We ran PBEsol on TiWAgCu2 [I4mm] and found that its volume is 14.1 Å³ per atom.
Experimentally, ZrO2 (P21/c) has a volume of 11.72 Å³/atom (diffraction). When ZrO2 [Pnma, no. 62] is calculated with rigid-ion Morse (force field), the volume is 11.9 Å³ per atom.
We ran PBE on HfZrNbN3 [P21/m] and found that its volume is 11.6 Å³ per atom.
Experiment gives YPtSb (F-43m) a volume of 23.05 Å³/atom (diffraction). When YPtSb [F-43m, no. 216] is calculated with PBE, the volume is 24.2 Å³ per atom.
We ran PBE+D3(BJ) on W2MoReS8 [Pm] and found that its volume is 17.1 Å³ per atom.
We ran LDA on ordered BaSe0.25S1.75 [P1, no. 1] and found that its volume is 27.7 Å³ per atom.
When SrCu2N2 [P2/m, no. 10] is calculated with MACE-MPA-0 (machine-learned potential), the volume is 14.7 Å³ per atom.
When In6Te3Se2S [Cm, no. 8] is calculated with SevenNet-l3i5+D3(BJ) (machine-learned potential), the volume is 29.2 Å³ per atom.
Experimentally, WSi2 (I4/mmm) has a volume of 13.48 Å³/atom (diffraction). When hexagonal WSi2 [P6222] is calculated with PET-MAD-S 1.6 (machine-learned potential), the volume is 13.3 Å³ per atom.
We ran PET-OMat-S (machine-learned potential) on HfIrSi2 [Pmn21, no. 31] and found that its volume is 15.3 Å³ per atom.
When HfZr3NbN5 [Imm2, no. 44] is calculated with MACE-MPA-0 (machine-learned potential), the volume is 11.9 Å³ per atom.
Experimentally, Zr0.5Ti0.5Se2 (P2/m) has a volume of 23.13 Å³/atom (diffraction). When ordered Zr0.5Ti0.5Se2 [P2/m, no. 10] is calculated with LDA, the volume is 21.9 Å³ per atom.
When ordered Ge0.5Si0.5N [I-42d, no. 122] is calculated with PET-OMat-S (machine-learned potential), the volume is 12.3 Å³ per atom.
We ran EAM (force field) on Co3Cu [Pm-3m, no. 221] and found that its volume is 11.3 Å³ per atom.
We ran SevenNet-0 (machine-learned potential) on HfZrCN [R3m, no. 160] and found that its volume is 12.5 Å³ per atom.
We ran PET-MAD-S 1.6 (machine-learned potential) on TiVGeSi3 [C2] and found that its volume is 13.6 Å³ per atom.
We ran r²SCAN+D3(BJ) on ordered Sc0.5In0.5N [P3m1, no. 156] and found that its volume is 14.8 Å³ per atom.
When HfTa2Nb2C5 [Imm2, no. 44] is calculated with r²SCAN, the volume is 11.4 Å³ per atom.
We ran MACE-MPA-0 (machine-learned potential) on Cu4TiS4 [I-42m] and found that its volume is 17.5 Å³ per atom.
When CaFeCoP2 [I-4m2, no. 119] is calculated with PET-OMat-S (machine-learned potential), the volume is 14.4 Å³ per atom.
Experiment gives ZnSb (Pbca) a volume of 24.41 Å³/atom (diffraction). We ran MACE-MPA-0 (machine-learned potential) on orthorhombic ZnSb [Pbca] and found that its volume is 25.5 Å³ per atom.
When TiRe (Pm-3m) is measured, the volume is 15.16 Å³/atom (diffraction). When TiRe [Cmmm] is calculated with PBE, the volume is 15.3 Å³ per atom.
We ran PBE on GdScSi2 [Amm2, no. 38] and found that its volume is 20.3 Å³ per atom.
We ran PBE on Co4HfZrGe4 [Cmmm, no. 65] and found that its volume is 14.8 Å³ per atom.
Measurements on TaS2 (Fmm2) find a volume of 35.06 Å³/atom (diffraction). When 3R-TaS2 is calculated with PBE+D3(BJ), the volume is 18.7 Å³ per atom.
We ran SevenNet-0 (machine-learned potential) on LaB4C2 [P4/mmm, no. 123] and found that its volume is 9.7 Å³ per atom.
When SnS2 [Fd-3m, no. 227] is calculated with PET-OMat-S (machine-learned potential), the volume is 24.2 Å³ per atom.
In the lab, HfO2 (P21/c) shows a volume of 11.53 Å³/atom (diffraction). When HfO2 [P42/nmc, no. 137] is calculated with PBEsol, the volume is 10.9 Å³ per atom.
When ordered Ga0.5Al0.5Sb [Cm, no. 8] is calculated with PET-OMat-S (machine-learned potential), the volume is 24.0 Å³ per atom.
We ran EAM (force field) on TaWMo2 [Cmm2] and found that its volume is 16.2 Å³ per atom.
When PtNiGe2 [P21/m, no. 11] is calculated with SevenNet-0 (machine-learned potential), the volume is 15.2 Å³ per atom.
We ran PBEsol on ordered GaAs0.5P0.5 [Cm, no. 8] and found that its volume is 21.3 Å³ per atom.